Calculated properties

Q: What does PBE give for InNbO4 (indium niobate) [Cmmm, #65]?
A: The calculated band-gap energy is 2.00 eV.

Experimentally, unstrained MnGa4 (Im-3m) has a band gap of 0 eV (a metal, no gap).
Q: What does PBE give for MnGa4 [Im-3m, #229] (+1.5% uniaxial deformation along [111])?
A: The calculated band-gap energy is 0.00 eV.